{"compound": "Na2Ca5Si4S8", "space_group": "P-3m1, no. 164", "method": "r2SCAN+rVV10", "calculated band gap [eV]": 1.03}
{"compound": "NaAu2Tl", "space_group": "P63/mmc, no. 194", "method": "r²SCAN", "density [g/cm³]": 11.50, "energy above competing phases [meV/atom]": 94, "cohesive energy [eV/atom]": 2.70, "states at Fermi level [per eV per atom]": 0.32}
{"compound": "Ag2NOF7", "space_group": "P21, no. 4", "system": "(120) slab", "method": "r2SCAN+rVV10", "surface energy [J/m2]": 0.26}
{"compound": "Th3Pd5-type Y3Si5", "system": "(21-30) slab", "method": "r²SCAN", "surface energy [J/m2]": 1.04}
{"compound": "CsBa5Ta4Nb2O18", "space_group": "P4/mmm, no. 123", "method": "r²SCAN", "shear modulus [GPa]": 107, "Young's modulus [GPa]": 270}
{"compound": "Ba3Bi3TaO12", "space_group": "R-3m, no. 166", "method": "r²SCAN", "formation energy [eV/atom]": -2.13}
{"compound": "Ba2AgF8", "space_group": "Immm", "method": "r²SCAN", "magnetic moment [μB/atom]": 0.00}
{"compound": "SrLu2H4O2", "space_group": "P-3m1, no. 164", "method": "HSE", "calculated least direct gap [eV]": 3.85}
{"compound": "LiTl2ZnScTe4", "space_group": "R3m, no. 160", "system": "temperature: 600, bands: hse06, carriers: holes, doping: 19", "method": "phonons at Γ and the response to a field (r2SCAN)", "static permittivity, as AMSET was given it": 21.8, "polar phonon's effective energy [meV]": 16}
{"compound": "LuZnAlC2", "space_group": "P3m1, no. 156", "method": "HSE", "calculated band gap [eV]": 1.01}
{"compound": "Cu5CdSn2Te4Se4", "space_group": "P-42m", "method": "GGA-PBEsol", "volume [Å³/atom]": 25.4}
{"compound": "CsAgCuNbTe4", "space_group": "Ama2, no. 40", "method": "r²SCAN", "bulk modulus [GPa]": 16}
{"compound": "LiCdSb", "space_group": "Pbca", "system": "temperature: 300", "method": "Boltzmann equation in PET-MAD, on a structure that the potential relaxed and DFT didn't", "mean lattice thermal conductivity at 300 K by the Boltzmann equation in a learned potential [W/(m K)]": 1.14, "lattice thermal conductivity in its best direction at 300 K by the Boltzmann equation in a learned potential [W/(m K)]": 1.34, "lattice thermal conductivity in its worst direction at 300 K by the Boltzmann equation in a learned potential [W/(m K)]": 0.99, "ratio of the best direction's lattice thermal conductivity to the worst's at 300 K by the Boltzmann equation in a learned potential": 1.35, "mean lattice thermal conductivity with one isotope of each element at 300 K by the Boltzmann equation in a learned potential [W/(m K)]": 1.14, "mean width of the phonons, as a share of their frequency, at 300 K by the Boltzmann equation in a learned potential [%]": 7.30, "experiment": "LiCdSb (F-43m): thermal conductivity = 3.2 W/(m K) (polycrystal, 303 K, less the electrons' part, laser flash)"}
{"compound": "Cr2ZrVO6", "space_group": "P-31c, no. 163", "method": "r²SCAN", "calculated band gap [eV]": 1.18}
{"compound": "InGe2P", "space_group": "Cm", "system": "(100) surface", "method": "r2SCAN+rVV10", "surface energy [J/m2]": 0.80}
{"compound": "MgCu4P2", "space_group": "R-3m, no. 166", "method": "r²SCAN", "formation energy [eV/atom]": -0.21}
{"compound": "NaSrBr3", "space_group": "R3c", "system": "temperature: 300", "method": "Boltzmann equation in r2SCAN", "mean width of the phonons, as a share of their frequency, at 300 K by the Boltzmann equation in r2SCAN [%]": 5.80}
{"compound": "NaWN2", "space_group": "P63/mmc, no. 194", "method": "r²SCAN", "width of the clear window above the lowest plasmon [eV]": 0.02, "width of the hyperbolic range of photon energy [eV]": 0.58, "chroma C*": 14, "lightness L*": 41, "redness a*": 2, "yellowness b*": -14}
{"compound": "GaSi2P", "space_group": "R3m", "method": "r²SCAN", "magnetic moment [μB/atom]": 0.00}
{"compound": "Ag2CuTaTe4", "space_group": "P-42m, no. 111", "system": "(001) slab", "method": "r²SCAN", "surface energy [J/m2]": 0.35}
{"compound": "FeGaRh2O6", "space_group": "Pmmn, no. 59", "method": "r2SCAN+U", "formation energy [eV/atom]": -1.43}
{"compound": "Hf2CSe MAX phase", "method": "r²SCAN", "volume [Å³/atom]": 15.8}
{"compound": "galaxite (MnAl2O4)", "system": "temperature: 300", "method": "Boltzmann equation in r2SCAN+U", "remark": "without scattering by spins", "mean lattice thermal conductivity at 300 K by the Boltzmann equation in r2SCAN+U [W/(m K)]": 18.82, "lattice thermal conductivity in r2SCAN+U at 300 K in the worst direction [W/(m K)]": 18.8, "ratio of the best direction's lattice thermal conductivity to the worst's at 300 K by the Boltzmann equation in r2SCAN+U": 1.00}
{"compound": "Fe4Ge", "space_group": "R-3m, no. 166", "method": "r²SCAN", "magnetic moment [μB/atom]": 2.03}